HSE06 predicts that the (001) surface of Nb2W in I4/mmm (14.6 Å film) (remark: doubtful: it includes the strain energy of another functional's geometry) has a surface formation energy of 2.62 J/m2. In experiments on undoped HgO (Pnma), the band gap is 1.9 eV (powder). MS-PBEl predicts that Bi at the Hg position in orthorhombic mercuric oxide (1 in 16) has a calculated largest spacing between adjacent energy levels near the Fermi level of 0.560 eV and a calculated E_LUMO − E_HOMO of 0.000 eV.